Calculated properties

Compound  Symmetry  Case  Functional  Remark  Result  experimental value
Mg2Ru3In  Cmmm, orthorhombic  -  r2SCAN  -  formation energy 0.17 eV per atom  -
BaGe2I6  R-3m, rhombohedral  -  r2SCAN  doubtful: it includes the strain energy of another functional's geometry  formation energy -0.97 eV per atom  -
rock salt CaO  Fm-3m, cubic  under biaxial strain of -0.8% in the (111) plane  HSE06  -  theoretical smallest direct gap 5.650 eV  unstrained CaO (NaCl type, Fm-3m): smallest direct gap = 6.88 eV (single crystal, 2 K, direct gap at X point)
PbAg2Se2  P-3m1, trigonal  -  vdW-DF2  -  shear modulus (Hill average) 12.63 GPa; Young's modulus (Hill average) 34.39 GPa; elastic constant C11 57.77 GPa; elastic constant C12 31.47 GPa; elastic constant C13 32.75 GPa  -
MgAl2HfO6  R3, rhombohedral  -  MACE-MPA-0 (machine-learned potential)  -  elastic constant C44 85.98 GPa; Poisson's ratio (Hill average) 0.266; longitudinal speed of sound in a polycrystal 7.060 km/s; transverse speed of sound in a polycrystal 3.984 km/s; elastic Debye temperature 612.5 K  -
Pt3Ag5  R-3m, rhombohedral  -  EAM (force field)  -  elastic constant C44 42.94 GPa; Poisson's ratio (Hill average) 0.362; longitudinal speed of sound in a polycrystal 4.002 km/s; transverse speed of sound in a polycrystal 1.860 km/s; elastic Debye temperature 250.0 K  -
NiSnF6  R-3, rhombohedral  -  vdW-DF-C09  doubtful: it relaxed to a cell whose proportions differ from the given one's by over 8%  volume 12.0 Å³ per atom  volume = 13.18 Å³/atom (diffraction)
NaLaTe2  R3m, rhombohedral  -  r2SCAN  -  density 4.818 g/cm³; mean distance to the nearest neighbour 3.255 Å; lattice constant a 4.590 Å; lattice constant c 23.64 Å; mean distance from the Na site to its 6 nearest neighbours 3.373 Å  -
Ge2Al3GaO8  P1, triclinic  -  MACE-MPA-0 (machine-learned potential)  -  shear modulus (Hill average) 30.36 GPa; Young's modulus (Hill average) 77.94 GPa; highest zone-centre vibration of the computed cell 959.3 cm⁻¹; energy of mixing from GeGa2O4 and GeAl2O4 in the Ama2 structure 2.130 meV/atom; Poisson's ratio (Hill average) 0.283; longitudinal speed of sound in a polycrystal 5.441 km/s  -
B11 TiAu  P4/nmm  -  PBEsol  -  volume 16.4 Å³ per atom  TiAu (Pm-3m): volume = 17.23 Å³/atom (diffraction)
gamma-P3N5  Imm2  -1% uniaxial strain along [100]  PBEsol  -  energy relative to the unstrained cell 2.519 meV/atom; uniaxial stress, positive in tension -8.548 GPa  -
AlSb  P63/mmc, hexagonal  -  MACE-MPA-0 (machine-learned potential)  -  volume 23.7 Å³ per atom  AlSb (F-43m): volume = 28.86 Å³/atom (diffraction)